Calculated properties

crystal & symmetry & observed & method & result \\
\hline
tetragonal VSb2 & No. 140 & volume 20.18 Å³/atom (293 K, diffraction) & r²SCAN+D4 & average volume per atom 21 Å^3/atom \\
triclinic NaPdPCl6 & No. 2 & - & r²SCAN+rVV10 & ρ 2.52 g/cm3; energy relative to competing phases 6 meV atom⁻¹; cohesive energy 3.00 eV per atom \\
trigonal V2C & No. 164 & - & PBEsol & room-temperature resistivity 30 μΩ cm \\
rhombohedral CaY5As4 & No. 166 & - & r²SCAN & ρ 4.57 g/cm3; cohesive energy 4.82 eV per atom \\
cubic BaTh3P4 & No. 221 & - & PBEsol & formation energy -1.3 eV per atom \\
hexagonal Ga3O3(BO3) & No. 176 & - & r²SCAN & maximum eigenvalue of the hole effective-mass tensor 8.37 mₑ; vertical energy spacing from the valence band edge to the next band below 0.16 eV; minimum interband spacing to the next-higher band over near-edge electron states 2.49 eV; minimum splitting between the top two valence bands near the VBM 0.01 eV; splitting between the spin-up and spin-down conduction band minima 0.00 eV; energy separation between the VBM and the opposite-spin valence band edge 0.00 eV \\
hexagonal La2BeSi3 & No. 187 & - & r²SCAN & ρ 4.90 g/cm3; cohesive energy 4.97 eV per atom; Fermi-level density of states 0.203 per eV per atom \\
ZrTiS4 & P2/m & - & r²SCAN & magnetization M 0.0 μB per atom \\